DFT results

Formula & Space group & System & Method & Computed lowest direct band-gap energy E_dir [eV] & lab value \\
\hline
Cd4SSeTe2 & Pm & - & hybrid DFT (HSE06) & 0.751 & - \\
Cd3SSeTe & Imm2 & - & HSE06@PBE & 1.268 & - \\
spinel ZnGa2O4 & Fd-3m & +2% uniaxial strain along [111] & HSE06@PBE & 4.308 & - \\
BiAlO3 (bismuth aluminum oxide) & R3m & - & revTPSS & 2.779 & - \\
B3 aluminum arsenide & - & +1.5% [001]/[110] shear strain & DFT-PBE & 1.700 & unstrained AlAs (F-43m): smallest direct gap 2.9 eV (300 K) \\
GeSi2N4 & Cc & -0.75% equibiaxial strain in (001) & GFN1-xTB (tight binding) & 3.796 & - \\
zirconium titanate & P-4m2 & pressurized to 2.5 GPa & r²SCAN0 & 5.051 & ZrTiO4 (alloy, Pbcn) at ambient pressure: band gap 3.65 eV (diffuse reflectance at room temperature) \\
carbon & R-3 & - & TPSS & 4.845 & C (diamond): smallest direct gap 7.3 eV (E0' transition) \\
cubic perovskite lead titanate & - & - & DFT-PBEsol & 1.560 & - \\
WSSe & R3m & - & HSE06@PBE & 2.315 & WSSe (alloy, P63/mmc): optical gap 1.77 eV (1 layer, micro-photoluminescence peak) \\
indium oxide & P-3m1 & - & GW (G0W0 from PBE) & 1.434 & In2O3 (Ia-3): optical gap 3.7 eV (roughly, the onset of strong absorption, above a weak onset, at an unstated temperature) \\
ZnLa2O4 (zinc lanthanum oxide) & I4/mmm & - & PBEsol+U & 2.883 & - \\
GaS & P63mc & - & PBE0@PBE & 3.098 & GaS (P63/mmc): smallest direct gap 3.05 eV \\
LaYTa2O8 (lanthanum yttrium tantalum oxide) & C2 & - & DFT-PBE & 4.172 & - \\
hafnium silicate & P-421m & at the lattice parameters of HfTiO4 & PBE0 & 5.149 & - \\
InGaS2 & P-6m2 & -3.6% uniaxial strain along [0001] & HSE06@PBE & 1.505 & - \\
GaAl2N3 & P63mc & - & HSE06@PBE & 4.747 & GaAl2N3 (alloy, P63mc): band gap 4.87 eV (film, optical transmittance and reflectance) \\
HZO & P21 & +0.8% equibiaxial strain in (100) & revPBE & 3.763 & - \\
3C-silicon carbide & - & - & GFN1-xTB (tight binding) & 3.830 & smallest direct gap 6.0 eV (3C, 298 K) \\
PZT 50/50 & Pmm2 & -0.5% equibiaxial strain in (001) & DFT (LDA) & 2.236 & - \\
CuC5N3H4S & P21 & pressurized to 6 GPa & hybrid DFT (HSE06) & 2.348 & - \\
In3GaS6 (indium gallium sulfide) & R3 & -3% equibiaxial strain in (0001) & DFT-PBEsol & 0.662 & - \\
K2TaSbO6 & P4/mmm & - & HSE06@PBE & 2.608 & - \\
TiGeO4 & P-421m & -2.25% equibiaxial strain in (001) & PW91 & 1.514 & - \\